Calculated properties

strontium carbonate (SrCO3) (space group R3m, no. 160), uniaxial strain ∥ [1-100]: +1% by MACE-MPA-0 (machine-learned potential) -> energy relative to the unstrained cell 0.428 meV/atom, uniaxial stress, positive in tension 1.005 GPa
Nb2PtAl3 (space group P3m1, no. 156) by BLYP -> volume 17.4 Å³/atom
Ru2Al7 (space group P-31m, no. 162) by MS-B86bl -> volume 15.0 Å³/atom
BiSbAs2 (space group R3m), +1% uniaxial strain along [1-100] by r2SCAN+D3(BJ) -> lattice constant a 4.041 Å, lattice constant c 24.02 Å, density 7.092 g/cm³, mean distance to the nearest neighbour 2.743 Å, shortest distance from As to its first shell of neighbours 2.713 Å, longest distance from As to its first shell of neighbours 2.783 Å
GeSiO4 (space group Cmmm), +4.5% shear strain between [001] and [100] by LAK -> calculated band gap 3.99 eV
CsNaTeBr4Cl2 (space group C2, no. 5) by r2SCAN -> lowest optical phonon at the zone centre (negative if imaginary) 14.60 cm⁻¹
PbCdTe2 (space group Pmc21, no. 26) by r2SCAN -> density 5.938 g/cm³, mean distance to the nearest neighbour 2.893 Å, lattice constant a 4.621 Å, lattice constant b 9.712 Å, lattice constant c 7.163 Å, mean distance from the Pb site to its 4 nearest neighbours 3.187 Å
Cs2RbInF6 (space group Fm-3m) by r2SCAN -> lowest optical phonon at the zone centre (negative if imaginary) -51.50 cm⁻¹, mean electronic relative permittivity 2.170, long-wavelength refractive index (mean over directions) 1.473, birefringence (extraordinary less ordinary index) 0.000
CsGaSe2 (space group C2/c, no. 15) by r2SCAN+D3(BJ) (remark: doubtful: it includes the strain energy of another functional's geometry) -> formation energy -1.16 eV/atom
Ti2SiC (space group R3m, no. 160) by HSE06 -> elastic Debye temperature 771.1 K
AuInAg2 (space group P4/mmm, no. 123) by r2SCAN -> density of states within about 0.2 eV of the Fermi level 0.258 states/eV per atom
Mg4Au4GaSn3 (space group P-43m, no. 215) by TM -> density of states within about 0.4 eV of the Fermi level 0.337 states/eV per atom
Mg2ZnCdHf2O8 (space group Imm2), on the lattice of Mg2ZnCdPt2O8 by PBEsol (remark: without LO-TO splitting) -> highest zone-center phonon frequency 719 cm-1
Li2YAlSeS3 (space group Pm, no. 6), lattice fixed to that of Li2YScSeS3 by r2SCAN -> lowest optical phonon at the zone centre (negative if imaginary) 42.89 cm⁻¹, mean electronic relative permittivity 5.605, long-wavelength refractive index (mean over directions) 2.368
ordered Mg0.8Zn0.2O (space group Immm, no. 71), -2% (010) biaxial strain by PBEsol (remark: without LO-TO splitting) -> highest zone-center phonon frequency 645 cm-1
ordered Ge0.25Si0.75C (space group P-4m2, no. 115), uniaxial strain ∥ [001]: -1.5% by HISS -> calculated band gap 2.77 eV
HgO (space group P3221), +0.8% uniaxial strain along [0001] by r2SCAN+D4 -> energy relative to the unstrained cell 0.166 meV/atom, uniaxial stress, positive in tension 0.412 GPa
CSi5 (space group Imm2, no. 44) by LDA (remark: doubtful: it includes the strain energy of another functional's geometry) -> formation energy 0.12 eV/atom
Ca3SiO5 (space group P-43m) by r2SCAN -> volume 13.6 Å³/atom; vs lab value: Ca3SiO5 (Cm): volume = 13.36 Å³/atom (diffraction)
HfPb2GeO8 (space group Cmmm, no. 65) by r2SCAN -> mean electron effective mass 0.21 m_e
MgNb2Ti (space group P4/mmm, no. 123) by r2SCAN (remark: doubtful) -> density of states within about 0.2 eV of the Fermi level 0.951 states/eV per atom, mean Fermi velocity 2.845 10⁵ m/s
YNiSi2 (space group R-3m, no. 166) by r2SCAN -> volume 16.4 Å³/atom
TiNiCuZn (space group F-43m, no. 216) by PBEsol -> lowest optical phonon at the zone centre (negative if imaginary) 138.0 cm⁻¹, electron-phonon coupling constant λ 0.624, electrons' mean free path at 300 K 2.050 nm
ordered Mg0.75Zn0.25O (space group Pmmm, no. 47), +1.2% (001) biaxial strain by r2SCAN+D3(BJ) -> calculated smallest direct gap 4.185 eV
ZrNiAl-type LaPdSn, ε = +4.5% along [11-20], all other strain components zero by r2SCAN (remark: without LO-TO splitting) -> highest zone-center phonon frequency 155 cm-1
Sc2PdAg (space group Fm-3m) by r2SCAN -> volume 18.8 Å³/atom
CaAuMgSi2 (space group I-4m2, no. 119) by PET-MAD-S 1.6 (machine-learned potential) -> lowest optical phonon at the zone centre (negative if imaginary) 93.06 cm⁻¹
Ba4Zr3O10 (space group I4/mmm, no. 139) by MACE-MPA-0 (machine-learned potential) -> elastic constant C44 55.57 GPa, Poisson's ratio (Hill average) 0.274, longitudinal speed of sound in a polycrystal 6.066 km/s, transverse speed of sound in a polycrystal 3.387 km/s, elastic Debye temperature 442.5 K
β-hafnium molybdate (space group C2/c, no. 15), +1% (001) biaxial strain by HSE06 -> volume 13.2 Å³/atom
HfZrSc2Ga4Sb4 (space group I4mm, no. 107) by HSE06 -> calculated band gap 0.00 eV
TiIrAl4 (space group Cmmm) by PBEsol (remark: without LO-TO splitting) -> highest zone-center phonon frequency 416 cm-1
BaMnSb (space group P4/nmm) by PBEsol (remark: not the ground state) -> volume 28.2 Å³/atom